Calculated properties

Compound; Space group; System; Functional; Cell volume per atom [A^3/atom]; experiment
trigonal Zn2CsRbAs2; P-3m1; -; r2SCAN meta-GGA; 30; -
rock-salt ScSe; -; (110) in-plane biaxial strain of +1.5%; DFT (PBEsol); 20; unstrained ScSe (Fm-3m): volume = 20.09 Å³/atom (diffraction)